1. TaRu<sub>3</sub> in P-6m2: r²SCAN unscreened plasma energy of free electrons 6.19 eV, least unscreened plasma energy over polarisations 4.20 eV, lowest plasmon 11.13 eV, plasmonic quality −ε1/ε2 at 633 nm 0.04, sunlight absorbed by an opaque piece 29 %, daylight through a 10 nm film 6 %
2. Ag<sub>4</sub>Au in C2/m: r²SCAN (remark: metallic, and in good metals electrons carry most of the heat) bulk over shear modulus 3.69, longitudinal sound speed 3.56 km/s, transverse sound speed 1.59 km/s, mean sound speed 1.79 km/s, Debye temperature 206 K, minimum lattice thermal conductivity 0.56 W/(m K)
3. CaAu<sub>2</sub>Ge<sub>2</sub> in I4/mmm: r²SCAN colour CIELAB (L*) 79, colour CIELAB (a*) 4, colour CIELAB (b*) 12, colour CIELAB (C*) 13
4. Ni3Cr2V(PO4)6 in R3: r2SCAN+U resistivity times mean free path along worst axis 206 ×10⁻¹⁶ Ω m², spin polarisation of current 100 %
5. C<sub>9</sub>H<sub>10</sub>N<sub>4</sub>O in P-1: HSE computed least direct gap 4.56 eV, computed band gap with spin-orbit coupling 4.48 eV
6. C<sub>12</sub>H<sub>6</sub>O<sub>2</sub>S<sub>2</sub> in P2<sub>1</sub>/c: r2SCAN+rVV10 volume 10.9 Å³/atom [measured: volume = 11.26 Å³/atom (95 K, diffraction)]
7. C5H12MnN2O9 in P-1: r2SCAN+U+rVV10 nearest neighbours (Mn–O) 2.18 Å
8. SrMgAu<sub>2</sub>Si<sub>2</sub> in P-3m1: r²SCAN interband ε2 (3 eV) 12, interband ε2 (5 eV) 5.7